Simulation summary

compound, space group, case, method, remark, result, expt.
CN5O2Rb, P1, "Ba-for-Rb substitution, site fraction 1/4", r2SCAN50, -, calculated gap between filled and empty levels 4.374 eV; net spin moment of the cell 1 μB; largest spin moment on one atom 0.306 μB, -
(001)-oriented Cu8Fe surface, I4/mmm, 7.1 Å thin film, DFT (r2SCAN), not the ground state, surface energy 1.76 J/m², -
(100)-oriented Ni4Pt5 surface, C2/m, 8.0 Å thin film, DFT (r2SCAN), -, density of states within about 0.2 eV of the Fermi level 0.817 states/eV per atom; spin polarisation near the Fermi level -45.06 %; largest spin moment on one atom 1.132 μB, -
Nb2S6W, C2/m, "two-dimensional (2D) nanosheet, 1-layer", DFT-LDA, -, work function 5.79 eV, -
ThSi2-type YSi2, I41/amd, "Ga substituting for Si, 1 in 36", r2SCAN+SOC, -, density of states within about 0.4 eV of the Fermi level 0.400 states/eV per atom, -
RbMgSbBr6, P312, -, DFT (r2SCAN), -, lattice constant a 7.110 Å; lattice constant c 7.641 Å, -
L12 PbPt3, Pm-3m, -, PET-OMat-S (machine-learned potential), -, volume 17.6 Å³ per atom, volume = 16.71 Å³/atom (diffraction)
HfWZn4, F-43m, "neutral Hf-on-Zn antisite defect, relative to the pure elements, supercell of 24 atoms", DFT (PBEsol), -, formation energy 1.18 eV, -
Cr3Pd2, I4/mmm, "(110) surface, 5.9 Å film", DFT (PBEsol), doubtful, magnetic moment 0.14 μB per atom, -
Al3Ru6TaTi2, P-3m1, -, PET-OMat-S (machine-learned potential), -, formation energy -0.74 eV per atom, -
N8Sc7Y, P4/mmm, "C-for-N substitution (site 3 of 5), with 12.5% carbon", hybrid DFT (HSE06), doubtful, net spin moment of the cell 0.249 μB; largest spin moment on one atom 0.122 μB, -
YbPb3, -, "(111) film, about 8 Å thick, with In for the outermost Pb", HISS, -, calculated band gap 0.00 eV, -
InNbO4 (indium niobate), P2/c, "(010) surface, 17.4 Å thin film", DFT (PBEsol), -, ionization energy 7.00 eV, -
C3Hf2Nb, P-3m1, "neutral Nb-on-Hf antisite defect, simulation box of 24 atoms", DFT (r2SCAN), -, density of states within about 0.4 eV of the Fermi level 0.244 states/eV per atom, -
CoRuCuAl3, I4/mmm, -, PET-OMat-S (machine-learned potential), -, bulk modulus 160 GPa, -
Ge8SiSn3, Cm, "C-for-Ge substitution (site 8 of 8), site fraction 1/24", PET-OMat-S+D3(BJ) (machine-learned potential), -, substitution energy 2.78 eV, -
BaIrO3, P63mc, -, vdW-DF-cx, doubtful: it includes the strain energy of another functional's geometry, formation energy -1.92 eV per atom, -
(100)-oriented CaCuRuSi2 surface, I-4m2, 11.9 Å thin film, DFT-LDA, doubtful: it includes the strain energy of another functional's geometry, surface energy 1.66 J/m², -
BiMnSbSc3Zr3, P-6, -, MACE-MPA-0 (machine-learned potential), -, bulk modulus 63 GPa, -
(001)-oriented MoRu6 surface, C2/m, 11.9 Å thin film, WC, -, work function 4.06 eV, -
beta-molybdenum diboride, -, "Sn-for-Mo substitution, site fraction 1/8", r2SCAN+SOC, -, density of states within about 0.4 eV of the Fermi level 0.241 states/eV per atom, -
(0001)-oriented NiRh4 surface, R-3m, 10.7 Å thin film, DFT (r2SCAN), -, calculated band gap 0.00 eV, -
LiNaPo, P4/nmm, "Sb-for-Po substitution, site fraction 1/8", DD-RSH-CAM, -, calculated widest gap near the Fermi level 1.241 eV; calculated gap between filled and empty levels 0.000 eV, -
monoclinic FeNbO4, P2/c, "neutral H interstitial, 24-atom cell", DFT (r2SCAN), -, net spin moment of the cell 19 μB; largest spin moment on one atom 4.111 μB, -
Cu3IrMg4, P4/mmm, -, r2SCAN-L, -, density of states within about 0.4 eV of the Fermi level 0.377 states/eV per atom, -
CdO7Zn6, Imm2, "Al-for-Zn substitution (site 3 of 3), site fraction 1/12", optPBE-vdW, doubtful: it includes the strain energy of another functional's geometry, substitution energy -3.46 eV, -
ordered GaSe0.25S0.75, C2/m, "two-dimensional (2D) nanosheet, 1-layer", r2SCAN+D3(BJ)-ATM, -, electron effective mass 0.24 electron masses, -
PtNi2, I41/amd, "(001) surface, 11.0 Å film", hybrid DFT (HSE06), -, magnetic moment 0.75 μB per atom, -
BNi2Pt, Cmcm, "neutral Pt-on-B antisite defect, relative to the pure elements, supercell of 24 atoms", hybrid DFT (HSE06), doubtful: it includes the strain energy of another functional's geometry, formation energy 4.01 eV, -
La4SbSe2S, Imma, -, DFT-LDA, -, density of states within about 0.4 eV of the Fermi level 0.446 states/eV per atom, -
InAlAsSb, P3m1, "Si substituting for As (next to 1 Al and 3 In), 1 in 8", DFT (r2SCAN), -, lattice constant a 4.300 Å; lattice constant c 14.35 Å; mean distance from the doped site to its 4 nearest neighbours 2.520 Å; change in volume per atom -0.329 %, -
(110)-oriented Bi2HfMgNi2 surface, I-42d, 4.4 Å thin film, HISS, -, ionization energy 4.18 eV, -